- CoAl5 (P-3m1): PET-OMat-S (machine-learned potential) shear modulus (Hill average) 33.32 GPa, Young's modulus (Hill average) 89.34 GPa, elastic constant C11 143.3 GPa, elastic constant C12 71.88 GPa, elastic constant C13 66.23 GPa, elastic constant C33 145.9 GPa
- Co2CrGaO6 (R3), +1.6% biaxial strain in the (0001) plane, other dimensions held: HSE03 onset of strong absorption (10 per μm) 2.670 eV, reflectance at 589 nm 32.46 %, refractive index at 589 nm 3.648, extinction coefficient at 589 nm 0.000, refractive index at 193 nm 2.335, extinction coefficient at 193 nm 1.475
- NiPtO3 (R-3): DFT-LDA net magnetic moment 0.00 μB per atom
- Ni3AgCuAl3 (Pmm2): DFT-LDA density of states within about 0.2 eV of the Fermi level 0.470 states/eV per atom
- CoPd3Ge2 (P3m1): OFR2 (remark: doubtful: it includes the strain energy of another functional's geometry) formation energy -0.27 eV per atom
- C16H8N2 (P-1), under 1.5 GPa pressure: r2SCAN+D3(BJ) volume 9.2 Å³ per atom [measured: C16H8N2 (P-1) at ambient pressure: volume = 10.40 Å³/atom (293 K, diffraction)]
- Ni5Ag2Sb (I4/mmm): hybrid DFT (HSE06) density of states within about 0.2 eV of the Fermi level 0.403 states/eV per atom
- Pb5Ge4Sn (Imm2): DFT-LDA density of states within about 0.2 eV of the Fermi level 0.198 states/eV per atom
- ZnN2 (C2/m), in the HgN2 lattice: DFT (r2SCAN) (remark: doubtful) mean distance from the Zn site to its 10 nearest neighbours 3.562 Å
- BeMgO2 (I-42d): BEEF-vdW bulk modulus 151 GPa
- C10H7N3 (P-1): PET-MAD-S 1.6+D3(BJ) (machine-learned potential) volume 10.3 Å³ per atom [measured: volume = 10.56 Å³/atom (293 K, diffraction)]
- CrAl (Pm-3m): DFT (PBEsol) net magnetic moment 0.00 μB per atom
- Mg4Sn3GeAs8 (P1): DFT (r2SCAN) density 4.342 g/cm³, mean distance to the nearest neighbour 2.552 Å, lattice constant a 6.929 Å, lattice constant b 7.279 Å, lattice constant c 8.534 Å, mean distance from the As site to its 4 nearest neighbours 2.597 Å
- TlIBr6 (R-3m): DFT-LDA (remark: doubtful: it includes the strain energy of another functional's geometry) formation energy -0.43 eV per atom
- Ti5Mo4 (P-3m1), +1.2% biaxial strain parallel to (10-10): hybrid DFT (HSE06) volume 16.2 Å³ per atom
- Kr (Fm-3m): G0W0+BSE median energy of the optical transitions 13.47 eV
- epsilon-Co (P4132), -1.5% biaxial strain parallel to (110): DFT (PBEsol) density 9.384 g/cm³, mean distance to the nearest neighbour 2.314 Å, shortest distance from Co to its first shell of neighbours 2.233 Å, longest distance from Co to its first shell of neighbours 2.601 Å, strain normal to the (110) plane 1.393 % [measured: unstrained Co (P63/mmc): density = 8.7 g/cm³ (cast)]
- PdPbCl6 (R-3m): rev-vdW-DF2 mean electron effective mass 0.28 electron masses
- NiCo3Ge3Si (R3), -2.4% biaxial strain parallel to (10-10): optB88-vdW density of states within about 0.2 eV of the Fermi level 0.417 states/eV per atom
- Mo3ReS6Te2 (Imm2): r2SCAN+D3(BJ) longest distance from Re to its first shell of neighbours 2.407 Å
- Co5CuTi6 (Cmmm), on the lattice of Co5CuAl6: DFT (PBEsol) elastic Debye temperature 392.4 K
- Ir2Ga2Sn (P-3m1): DFT (PBEsol) elastic constant C33 284.0 GPa, elastic constant C44 29.76 GPa, Poisson's ratio (Hill average) 0.381, longitudinal speed of sound in a polycrystal 4.189 km/s, transverse speed of sound in a polycrystal 1.835 km/s, elastic Debye temperature 239.2 K
- BaPdCl6 (R-3m): DFT-LDA computed smallest direct gap 0.528 eV
- HfTiZr2O8 (C2): rev-vdW-DF2 volume 13.5 Å³ per atom